DFT results

Cu2HgSiS4 (I-42m) by DFT (LDA) => C13 79.76 GPa, C33 116.2 GPa, C44 41.80 GPa, ν_H 0.347, longitudinal wave velocity of the polycrystalline aggregate 4.990 km s⁻¹, isotropic aggregate V_S 2.416 km s⁻¹
Cu3Ir4Pb2 (P-3m1) by MACE-MPA-0 (machine-learned potential) => lowest optical phonon frequency at Γ (imaginary shown as negative) 25.03 cm^-1
GaAl5P5As (Cm), at 3 GPa by DFT-r2SCAN => length of lattice vector a 16.77 angstrom, b-axis length 3.856 angstrom, unit cell dimension c 7.712 angstrom, calculated density 2.972 g/cc, average nearest-neighbour interatomic distance 2.350 angstrom, smallest first-neighbour distance of aluminum 2.342 angstrom
InAl6P4Sb3 (Cm) by r2SCAN+rVV10 => average electron effective mass 0.34 mₑ
AgK3Br2 (I4/mmm) by DFT-PBEsol => hole effective mass (harmonic mean over directions) 3.244 mₑ, modulus of rigidity (Hill average) 6.35 GPa, VRH Young's modulus 16.35 GPa, C11 20.68 GPa, C12 13.96 GPa
indium niobate (Pnc2) by DFT-PBEsol => static k value 20.8
SnIrBaO6 (P312) by MACE-MPA-0 (machine-learned potential) (remark: not the ground state) => volume per atom 16.5 Å³ per atom
ScMgNO (Pmma) by vdW-DF3-opt2 => volume per atom 12.4 Å³ per atom
Ti3Mo2 (R-3m), +1% biaxial strain in the (0001) plane by DFT-r2SCAN => lowest optical phonon frequency at Γ (imaginary shown as negative) 149.3 cm^-1
InGaSb2O8 (P-1) by MACE-MPA-0 (machine-learned potential) (remark: without LO-TO splitting) => highest phonon wavenumber at q = 0 (without LO–TO splitting) 750 cm^-1
Al2InN3 (P-3m1), at 9 GPa by TASK => theoretical lowest direct bandgap 4.455 eV
Zr3MoRu2Si3 (Amm2) by PET-OMat-S (machine-learned potential) => modulus of rigidity (Hill average) 91.55 GPa, VRH Young's modulus 234.6 GPa, ν_H 0.281, longitudinal wave velocity of the polycrystalline aggregate 6.362 km s⁻¹, isotropic aggregate V_S 3.509 km s⁻¹, elastic Debye temperature θ_D 459.4 K
wurtzite aluminum nitride (P63mc), +0.75% shear strain between [0001] and [1-100] by PBEsol on HSE06 bands + SOC => electron mobility (directional average, 300 K) 837.1 cm²/Vs, 300 K hole mobility μ_p, avg. over crystal directions 72.56 cm²/Vs; vs measured: unstrained AlN (P63mc): electron mobility = 426 cm²/(V s); unstrained AlN (wurtzite, P63mc): hole mobility = 14 cm²/(V s) (300 K, intrinsic)
BiInS4 (P2/c) by MACE-MPA-0 (machine-learned potential) => ΔE_f -0.20 eV/atom
Ba3NbSn2O9 (P-3m1) by AM05 => ΔE_f -2.48 eV/atom
R-niobium(V) oxide, -2% uniaxial strain along [010] by DFT-r2SCAN => d_max from Nb to its first coordination shell 2.226 angstrom, ⟨ε_⊥⟩ 0.641 %
Ti2ZrO (Cmmm) by DFT-r2SCAN => EPC constant λ 0.336, electron mean free path at 300 K 5.857 nm
Zr3W (Immm) by vdW-DF-C09 => density of electronic states g(E) within roughly 0.2 eV on either side of the Fermi level 1.191 states/eV per atom, average Fermi velocity 3.717 10⁵ m/s
SnNa2GeTe4 (Fmm2) by PET-OMat-S (machine-learned potential) => volume per atom 38.6 Å³ per atom
antiperovskite AlGd3C, -3.6% biaxial strain in the (001) plane by DFT-HSE06 => magnetic moment per atom 4.24 μB per atom
AlB2-type TiB2 (P6/mmm), -2.25% uniaxial strain along [11-20] by DFT (LDA) => volume per atom 8.0 Å³ per atom; vs measured: unstrained TiB2 (P6/mmm): volume = 8.55 Å³/atom (diffraction)
AgSrO2 (P4/mmm) by DFT-PBEsol => elastic Debye temperature θ_D 388.4 K
Zn3CoN (P4/mmm), +2% uniaxial strain along [001] by HSE12s => maximum atom-resolved spin moment 2.250 Bohr magnetons
ZnCdSSe (Pmm2) by optB86b-vdW => volume per atom 24.1 Å³ per atom
GaSc6N7 (I4/mmm) by DFT-PBEsol => modulus of rigidity (Hill average) 156.9 GPa, VRH Young's modulus 377.6 GPa, C11 428.2 GPa, C12 84.56 GPa, C13 119.6 GPa, C33 402.5 GPa
GaScCO (P63mc) by DFT (LDA) => volume per atom 11.6 Å³ per atom
Pb3Sr2BaSe6 (C2/m) by DFT-PBEsol => ΔE_f -1.29 eV/atom
AgTi4 (I4/mmm) by vdW-DF-cx => ΔE_f -0.02 eV/atom
Zr2N2O (I4/mmm) by DFT-r2SCAN (remark: doubtful) => average electron effective mass 0.37 mₑ
CdMn2TiO6 (R3) by OFR2 => magnetic moment per atom 0.80 μB per atom
33R-SiC (R3m), +1.5% biaxial strain in the (0001) plane by PET-OMat-S (machine-learned potential) => volume per atom 10.8 Å³ per atom; vs measured: unstrained SiC (P3m1): volume = 10.34 Å³/atom (diffraction)
PtS2Cl6 (P-1), at 6 GPa by HSE06+D3(BJ) => lowest optical phonon frequency at Γ (imaginary shown as negative) 76.58 cm^-1